DFT results

| formula | space group | system | experiment | theory | remark | result |
|---|---|---|---|---|---|---|
| C15 Mo<sub>2</sub>Zr | - | - | volume = 18.15 Å³/atom (diffraction) | HSE06+D3 | - | atomic volume 17.3 Å³/atom |
| GdPdBi | F-43m | - | band gap = 0.07 eV (polycrystal, thermal activation of resistivity above room temperature) | GGA-PBEsol | - | calculated lowest direct bandgap 0.10 eV |
| δ-Er2S3 | P21/m | on the r2SCAN structure | band gap = 2.58 eV (monoclinic, single crystal) | CAM-B3LYP | 4f levels left out | calculated VBM–CBM gap 5.10 eV |
| half-Heusler MnNiSb | F-43m, No. 216 | - | - | r2SCAN meta-GGA | - | E<sub>form</sub> -0.38 eV atom⁻¹ |